According to HSE06 hybrid DFT, Li3TaO4 in C2/m (-2% biaxial strain in the (001) plane) has a calculated bandgap of 3.6 eV. As measured, unstrained Li3TaO4 (alloy, Fm-3m) has a band gap of 4.65 eV.

At the HSE12s level, Pb5Au2O8 (lead gold oxide) in I4/mmm, tetragonal shows a calculated bandgap of 0.7 eV.